Compound, Symmetry, Case, experiment, Functional, Result
Cu, Fm-3m, "(111) surface, 4.2 Å film", "bulk Cu (Fm-3m): band gap = 0 eV (a metal, no gap)", LDA, theoretical band-gap energy 0.0 eV
TiTaO₄, #109, -, -, PBE, mean density of states in a window of roughly ±0.4 eV centred on E_F 0.451 states/eV per atom; spin polarization near the Fermi level 64.36 %; largest on-site spin moment 0.534 μ_B